First-principles data

Mg3Pt6CoNi2 (space group C2/m) by GAM (remark: doubtful: it relaxed to a cell whose proportions differ from the given one's by over 8%) => average volume per atom 14.8 Å3/atom
Au3Sn6BiSb2 (space group C2/m) by HISS => average volume per atom 25.8 Å3/atom
cubic AlCoVLi (space group F-43m), -2.4% biaxial strain parallel to (001) by HSE06 hybrid DFT => average volume per atom 11.2 Å3/atom
tetragonal PdAlSrGe2 (space group I-4m2) by BLYP => average volume per atom 21.9 Å3/atom
hexagonal OsB2 by mBEEF => average volume per atom 8.8 Å3/atom; vs experiment: OsB2 (Pmmn): volume 9.14 Å³/atom (diffraction)
monoclinic Pb6SSe5 (space group C2/m), +1% biaxial strain parallel to (100) by r2SCAN meta-GGA => average volume per atom 29.3 Å3/atom
GaAlSSe2 (space group Cc), -4.5% biaxial strain in the (001) plane by DFT (PBEsol) => average volume per atom 21.7 Å3/atom
cubic ZnCu2Ni (space group Fm-3m) by PET-OMat-S (machine-learned potential) => average volume per atom 12.0 Å3/atom; vs experiment: ZnCu2Ni (P4/mmm): volume 12.01 Å³/atom (diffraction)
monoclinic SbOCl2Br (space group C2/m) by rVV10 => average volume per atom 24.1 Å3/atom
Nb3Ru (space group Fm-3m), at 10 GPa by SCAN => average volume per atom 15.8 Å3/atom
NaO3 (space group P21) by DFT (PBEsol) => average volume per atom 13.4 Å3/atom; vs experiment: NaO3 (Imm2): volume 13.33 Å³/atom (diffraction)
rhombohedral CaSrNCl (space group R-3m) by PET-OMAD-S+D3(BJ) (machine-learned potential) => average volume per atom 19.5 Å3/atom
In3AlAs2Sb2 (space group P3m1), at 4 GPa by GAM => average volume per atom 30.1 Å3/atom
rhombohedral ordered Mg0.25Zn0.75Se (space group R3m) by PET-OMat-S (machine-learned potential) => average volume per atom 24.4 Å3/atom
hexagonal PdRh (space group P-6m2) by HSE12 (remark: doubtful: a missing or small moment may come from starting with too little spin, or none) => average volume per atom 14.3 Å3/atom
rhombohedral ordered Cd0.2Hg0.4Zn0.4Te (space group R3m) by PET-MAD-S 1.6 (machine-learned potential) => average volume per atom 32.6 Å3/atom
tetragonal BiAuO4 (space group I-4) by r2SCAN meta-GGA => average volume per atom 16.0 Å3/atom
tetragonal Ni2ZrSi2 (space group I4/mmm) by mBEEF => average volume per atom 13.3 Å3/atom; vs experiment: volume 13.61 Å³/atom (diffraction)
orthorhombic Cu3AgNi (space group Imm2) by HSE06 hybrid DFT => average volume per atom 12.8 Å3/atom
chalcopyrite InCuSe2 (space group I-42d) by DFT (PBEsol) => average volume per atom 24.1 Å3/atom; vs experiment: volume 24.26 Å³/atom (diffraction)
CdHgZn5O7 (space group R3m) by r2SCAN+D4 => average volume per atom 12.9 Å3/atom
tetragonal RhPdYGe2 (space group I-4m2) by DFT (PBEsol) => average volume per atom 17.3 Å3/atom
trigonal CoSrO6I (space group P312) by PBEsol+U => average volume per atom 13.5 Å3/atom
ZnAlAsTe (space group R3m) by DFT-LDA => average volume per atom 24.7 Å3/atom
trigonal WVSi2C4 (space group P3m1) by PET-OMAD-S (machine-learned potential) => average volume per atom 11.1 Å3/atom
Mo3Cu (space group Immm) by optB88-vdW => average volume per atom 15.1 Å3/atom
tetragonal InLi2Pt (space group P4/mmm) by DFT (PBEsol) => average volume per atom 15.6 Å3/atom
orthorhombic ordered TiSi0.5Ge0.5 (space group Cmmm) by OFR2 => average volume per atom 15.0 Å3/atom
monoclinic WCa2Se5 (space group C2) by PET-OMAD-S (machine-learned potential) => average volume per atom 28.9 Å3/atom
Ni4CuAgAl6 (space group C2/m) by MS1 => average volume per atom 12.6 Å3/atom
4H-SiC (space group P6_3mc), -1.5% biaxial strain parallel to (10-10) by EDIP (force field) => average volume per atom 10.2 Å3/atom; vs experiment: unstrained SiC (R3m): volume 10.35 Å³/atom (diffraction)
tetragonal MoTaV6 (space group P4/mmm) by LAK => average volume per atom 14.9 Å3/atom